{"formula": "orthorhombic SnSiO4", "sg": "Cmmm, orthorhombic", "case": "(010) plane strained biaxially by +2.4%, remaining dimensions unchanged", "xc": "GW (G0W0@PBE)", "calculated lowest direct band-gap energy E_dir [eV]": 3.342}
{"formula": "trigonal MgSiN2 (magnesium silicon nitride)", "sg": "P3m1, trigonal", "case": "at the lattice parameters of MgGeN2", "observed": "MgSiN2 (Pna21): smallest direct gap = 6.35 eV (film, optical transmittance)", "xc": "HSE03", "calculated lowest direct band-gap energy E_dir [eV]": 2.103}
{"formula": "monoclinic Ge4SSe3", "sg": "Pm, monoclinic", "xc": "HSE06@PBE", "calculated lowest direct band-gap energy E_dir [eV]": 1.296}
{"formula": "Mg6CdZnSe8", "sg": "Cmmm", "case": "+1% biaxial strain in the (100) plane, other dimensions held", "xc": "HSE06@PBE", "calculated lowest direct band-gap energy E_dir [eV]": 1.043}
{"formula": "SnBiSbTe4", "case": "2D sheet", "xc": "HSE06@PBE", "calculated lowest direct band-gap energy E_dir [eV]": 1.022}
{"formula": "orthorhombic Pd3Nb2S8", "sg": "Pbam, orthorhombic", "case": "at the lattice parameters of Pd3Nb2Se8", "xc": "PBEsol", "remark": "doubtful: a control may not isolate what it is meant to, or may not be quite as described", "calculated lowest direct band-gap energy E_dir [eV]": 0.883}
{"formula": "tetragonal CdAlGaS4", "sg": "I-4, tetragonal", "case": "-3% equibiaxial strain in (110)", "xc": "HSEsol", "calculated lowest direct band-gap energy E_dir [eV]": 3.299}
{"formula": "BeCl2", "sg": "P-3m1", "case": "+1.6% uniaxial strain along [1-100], other dimensions held", "xc": "r2SCAN+rVV10", "calculated lowest direct band-gap energy E_dir [eV]": 6.886}